DFT results

Crystal; Symmetry; Case; Functional; Remark; Result; experimental value
Rb2MgZnF6; P4/mmm; +1.5% biaxial strain in the (001) plane; PET-OMAD-S (machine-learned potential); -; atomic volume 14 Å^3/atom; -
CsGaOSe; Pmm2; under an applied pressure of 1.5 GPa; DFT-LDA; -; "average DOS within approximately ±0.2 eV of the Fermi level 0.231 states/eV per atom; average Fermi velocity 3.520 10⁵ m/s"; -
half-Heusler HfNiSi; -; (001) biaxial strain, ε∥ = -2.25%, ε⊥ = 0; PET-OMat-S (machine-learned potential); -; lowest Γ-point phonon frequency excluding acoustic modes (imaginary reported as negative) 255.2 cm⁻¹; -
CuPt-type InGaP2; -; -; revPBE+D3(BJ); without LO-TO splitting; highest phonon wavenumber at q = 0 (without LO–TO splitting) 364 cm⁻¹; InGaP2 (alloy, F-43m): highest zone-centre phonon 372 cm⁻¹ (infrared transmission)
MoSbI; P-6m2; -; DFT-LDA; doubtful: it includes the strain energy of another functional's geometry; ΔHf 0.1 eV/atom; -
Ni2PCl; P3m1; -; PET-OMat-S (machine-learned potential); -; incompressibility 67 GPa; -
TiF2Cl2; Cmmm; under biaxial strain of +1% in the (010) plane; CHGNet 0.3.0+D3(BJ) (machine-learned potential); -; atomic volume 23 Å^3/atom; -
PrCuO2; R-3m; -; GGA-PBE; -; "a 3.746 Å; unit-cell edge length c 17.13 Å; density ρ 5.657 g/cm³; mean nearest-neighbor separation 1.966 Å; minimum first-shell coordination distance d_min of O 1.823 Å; longest O–neighbour distance in the first coordination sphere 1.823 Å"; a = 3.752, c = 17.086 Å (delafossite)
TaNbN; P3m1; -; GGA-PBE; -; "a 3.123 Å; unit-cell edge length c 4.861 Å; density ρ 11.64 g/cm³; mean nearest-neighbor separation 2.172 Å"; -
In4AsSb3; P-4m2; -; PBE+D3(BJ); -; lowest Γ-point phonon frequency excluding acoustic modes (imaginary reported as negative) 36.37 cm⁻¹; -
SrTi2GeO6; P4/mmm; under an applied pressure of 2 GPa; WC; -; calculated lowest direct band-gap energy E_dir 2.193 eV; -
LaRuFe2O6; R3; -; SevenNet-l3i5 (machine-learned potential); without LO-TO splitting; highest phonon wavenumber at q = 0 (without LO–TO splitting) 514 cm⁻¹; -
TiV3O8; Cmmm; -; GGA-PBEsol; doubtful: it includes the strain energy of another functional's geometry; ΔHf -2.7 eV/atom; -
RhCo; Pm; -; PET-OMat-S (machine-learned potential); -; lowest Γ-point phonon frequency excluding acoustic modes (imaginary reported as negative) 96.83 cm⁻¹; -
pyrargyrite Ag3SbS3; R3c; under biaxial strain of -2.4% in the (0001) plane; HSE06@PBE; -; calculated lowest direct band-gap energy E_dir 1.385 eV; -
AgBF4; Cmcm; -; GGA-PBE; -; incompressibility 25 GPa; -